Pt3Cd in Pm-3m, neutral V_{Cd} center, simulation box of 32 atoms
functional: r2SCAN
DOS near EF (about ±0.4 eV): 0.797 states/eV per atom

ScTiAl2O6 in R3
functional: LAK
remark: doubtful
DOS near EF (about ±0.4 eV): 0.354 states/eV per atom
spin polarization P close to the Fermi level: 99.98 %

ThCr2Si2-type BaRh2As2, neutral V_{As} center, simulation box of 25 atoms
functional: r2SCAN
DOS near EF (about ±0.4 eV): 0.506 states/eV per atom

NaYBi in I4/mmm, Mg_{Bi} center, doped with 10% magnesium
functional: PBE
DOS near EF (about ±0.4 eV): 0.566 states/eV per atom

NiAs-type SnCu in P6_3/mmc
functional: PBE+D3(BJ)
DOS near EF (about ±0.4 eV): 0.308 states/eV per atom

CSi3 in Pm, As_{Si} center (site 9 of 9), 1 in every 18 substituted
functional: GFN1-xTB (tight binding)
DOS near EF (about ±0.4 eV): 0.188 states/eV per atom

Pt2Si3 in P6_3/mmc, neutral V_{Si} center (6-fold site), simulation box of 40 atoms
functional: PBE
DOS near EF (about ±0.4 eV): 0.296 states/eV per atom

Ti2WMoTe8 in P3m1
functional: rev-vdW-DF2
DOS near EF (about ±0.4 eV): 0.437 states/eV per atom

ZrFe6Ge6 in P6/mmm
functional: LDA
DOS near EF (about ±0.4 eV): 1.039 states/eV per atom
spin polarization P close to the Fermi level: -43.25 %
largest local magnetic moment (spin contribution): 1.202 Bohr magnetons
experiment: ordered moment = 1.96 μB (for Fe, 2 K, powder neutron diffraction)

Ta6SnPb in Pm-3, Ge_{Pb} center, 1 in every 4 substituted
functional: PBEsol
remark: doubtful
DOS near EF (about ±0.4 eV): 0.876 states/eV per atom

Mo2Ga5 in P4/mbm
functional: LDA
DOS near EF (about ±0.4 eV): 0.495 states/eV per atom

HfTi4Se10 in P-3m1
functional: optB88-vdW
DOS near EF (about ±0.4 eV): 0.285 states/eV per atom